DFT results

compound	space group	case	theory	calculated electronic band gap [eV]	experiment
1T-PdSe₂	-	-1.2% uniaxial strain parallel to [0001]	WC	0.00	unstrained PdSe2 (layered pentagonal, Pbca): band gap 0.49 eV (300 K, photoconductor spectral response)
hexagonal Pt₅Cu	P6̄2m	-	HSE06	0.00	-
C16H8N2	P-1	-	r2SCAN+D4	1.55	-
cubic KBaP	F4̄3m	biaxial ε∥ = +2.4%, (110) plane	LDA	1.03	-
tetragonal TiRh₄Zn₂Ge	P4/mmm	P4/mmm-type order, 33% pairs of dissimilar atoms	HSE06	0.00	-
LaAuZn2Si	Imm2	-	HSE06	0.00	-
zinc-blende BN	-	biaxial ε∥ = +2%, (111) plane	LDA	4.25	unstrained BN (zincblende, F-43m): band gap 6.2 eV (298 K)
rhombohedral SnIn₆Te₁₀	R3̄m	-	HSE06+D3(BJ)	0.00	-
rhombohedral Cd₅SSeTe₃	R3m	under biaxial strain of +4.5% in the (0001) plane, other dimensions fixed	TM	0.38	-
Ba3ZrTiRuO9	Amm2	on the lattice of Sr3ZrTiRuO9	HISS	0.00	-
triclinic CuMnPO₅	P1̄	-	GW (G₀W₀@HSE06)	3.83	-
monoclinic Zr₄Te₃Se₅	Pm	-	HSE06	0.60	-